Computed values

tetragonal Cl2 Co4 Mn5 S8 (space group No. 115); r2SCAN+rVV10; ρ 3.61 g/cm³; decomposition energy (negative if stable) 57 meV atom⁻¹; cohesive energy 4.27 eV atom⁻¹
monoclinic scandium chromite (ScCrO₃) (space group No. 5); r²SCAN; volume 10.7 Å³/atom
Ba2UVO6 (space group Fm-3m); r2SCAN+U; E_f -3.26 eV atom⁻¹
monoclinic Cs4 Mo1 O6 (space group No. 5); r²SCAN; magnetic moment per atom 0.00 μB per atom
anti-K2NiF4-type Ca₄Sb₂O; GGA-PBE; volume 25.9 Å³/atom [experimental value: volume = 25.53 Å³/atom (diffraction)]
monoclinic nickel phosphorus triselenide (NiPSe₃) (space group No. 12); r2SCAN+rVV10; E_f -0.28 eV atom⁻¹
Er2Pd5In (space group P4/mmm); r²SCAN; E_f -0.84 eV atom⁻¹
triclinic gallium phosphate (GaPO₄) (space group No. 2); GGA-PBE; volume 13.0 Å³/atom [experimental value: GaPO4 (P3121): volume = 12.60 Å³/atom (173 K, diffraction)]
Li3Sc2P3 (space group R-3m); r²SCAN; magnetic moment per atom 0.00 μB per atom
tetragonal Hf1 Os1 W1 (space group No. 99); r²SCAN; ρ 18.30 g/cm³; decomposition energy (negative if stable) 183 meV atom⁻¹; cohesive energy 7.82 eV atom⁻¹; electronic DOS g(E_F) 0.26 per eV per atom
orthorhombic Ba2 Dy1 Ga1 S5 (space group No. 36); GGA-PBE; E_f -1.78 eV atom⁻¹
trigonal Ba1 F6 Sr2 (space group No. 164); HSE06; volume 17.5 Å³/atom
orthorhombic K2 O3 V1 (space group No. 63); r2SCAN+U+rVV10; ρ 3.24 g/cm³; decomposition energy (negative if stable) -20 meV atom⁻¹
tetragonal Gd1 O4 Sb1 (space group No. 88); r2SCAN+rVV10; site magnetic moment (max.) 6.88 μB; spontaneous magnetization 0.00 T; energy gain of the FM state over the most stable alternative spin configuration -1 meV per magnetic atom
orthorhombic Hf2 N4 Ti1 (space group No. 74); PET-MAD, harmonic (on a structure that the potential relaxed and DFT didn't); minimum optical mode frequency at Γ from a machine-learning force field (MLFF, imaginary modes negative) -86 cm^-1; ω_max(Γ) (MLIP, no LO-TO splitting) 830 cm^-1; minimum phonon frequency over cell-doubling q-points with a machine-learned interatomic potential (negative values denote imaginary frequencies) -84 cm^-1; most negative phonon frequency (MLIP, 0 if no imaginary modes) -86 cm^-1; phonon ω_max (MLIP) 830 cm^-1
monoclinic cadmium disulfate (CdS₂O₇) (space group No. 14); r2SCANh; computed energy gap 6.00 eV
orthorhombic Ba2 Nb3 O10 Rb1 (space group No. 38); HSE06; computed minimum direct energy gap 2.96 eV
orthorhombic Cl9 Cs5 Nb2 S4 (space group No. 71); r2SCAN+rVV10; E_f -1.84 eV atom⁻¹
monoclinic Lu1 O3 Y1 (space group No. 8), compare: mixture; RPBE against the same mixture; RPBE reaction energy for formation from the competing phases 59 meV atom⁻¹
CrV3Se3S (space group P1); r²SCAN; magnetic moment per atom 0.00 μB per atom
tetragonal ordered Rb₀.₅Na₀.₅HS (space group No. 87); HSE06; magnetic moment per atom 0.00 μB per atom
monoclinic Fe2 S3 Sr1 (space group No. 6); r²SCAN; volume 21.8 Å³/atom
Fe2RhGe (space group F-43m); GGA-PBE; volume 12.9 Å³/atom
Rb2AgInBr6 (space group Pmc21); r2SCAN+rVV10; E_f -1.28 eV atom⁻¹
rhombohedral C1 Li3 N5 (space group No. 160); r²SCAN; ρ 1.61 g/cm³; cohesive energy 4.47 eV atom⁻¹
cubic Ga1 Na2 Sb1 (space group No. 225); r²SCAN; magnetic moment per atom 0.00 μB per atom
YbPt2Si2 (space group P4/nmm); r²SCAN; computed energy gap 0.00 eV
trigonal I6 Mg2 Zr1 (space group No. 156); HSE06; computed minimum direct energy gap 1.20 eV
LiSc2Ga (space group Fm-3m); r²SCAN; magnetic moment per atom 0.09 μB per atom
hexagonal niobium diselenide (NbSe₂) (space group No. 187); vdW-DF-cx; ρ 6.51 g/cm³; decomposition energy (negative if stable) 7 meV atom⁻¹; electronic DOS g(E_F) 0.93 per eV per atom [experimental value: NbSe2 (hexagonal, P63/mmc): density = 6.3 g/cm³ (298 K)]
monoclinic K1 Mn1 O4 V1 (space group No. 14); r2SCAN+U; magnetic moment per atom 0.00 μB per atom
tetragonal Ba1 Ru1 Si1 (space group No. 129); r2SCAN+rVV10; site magnetic moment (max.) 0.04 μB; spontaneous magnetization 0.02 T; spin polarization ratio at the Fermi energy (absolute value) 15 %; energy gain of the FM state over the most stable alternative spin configuration 4.5 meV per magnetic atom